DFT results

With HSE12, we obtain for monoclinic Eu2CN2Cl2 in C2/m, no. 12 a calculated bandgap of 3.66 eV.
Experimentally, AgInTe2 (chalcopyrite, I-42d) has a band gap of 0.97 eV (300 K). With HSE06 hybrid DFT, we obtain for monoclinic silver indium telluride in P21, no. 4 a calculated bandgap of 0.69 eV.
Calculations on a (100) slab of MoTa3 (approximately 9 Å thick, {110} in cubic notation) with HISS yield a calculated bandgap of 0.00 eV.
Calculations on tetragonal ReK2RbO4 in I-4, no. 82 with r2SCAN meta-GGA yield a calculated bandgap of 2.43 eV.
Calculations on monoclinic SnPb4GeBr12 in C2/m, no. 12 with HSE06 hybrid DFT yield a calculated bandgap of 2.71 eV.
With HISS, we obtain for the (11-20) facet of rhombohedral NiInO3 in R3c, no. 161 (10.4 Å thick layer) a calculated bandgap of 1.09 eV.
When SnZnYb (P63mc) is measured, the band gap is 0 eV (metallic, no gap). Calculations on hexagonal SnZnYb in P63mc, no. 186 with optB86b-vdW (remark: 4f levels left out) yield a calculated bandgap of 0.00 eV.
With r2SCAN+SOC, we obtain for the (100) surface of HfV2P in Cmcm (6.7 Å film) a calculated bandgap of 0.00 eV.
Calculations on Ba4Au3Zn in Pmm2 with HSE06 hybrid DFT yield a calculated bandgap of 0.00 eV.
Calculations on the (100) surface of HfZrNb2Sn2 in I4mm (4.0 Å film) with HSE06 hybrid DFT yield a calculated bandgap of 0.00 eV.
Experimentally, CsK2Sb (Fm-3m) has a band gap of 1.0 eV (cubic, AlCu2Mn type, p-type). Calculations on cubic cesium potassium antimonide in Fm-3m, no. 225 with HSEsol yield a calculated bandgap of 1.43 eV.
Calculations on monoclinic TiZr2Se3Te3 in Cm, no. 8 with r2SCAN+D3(BJ) yield a calculated bandgap of 0.00 eV.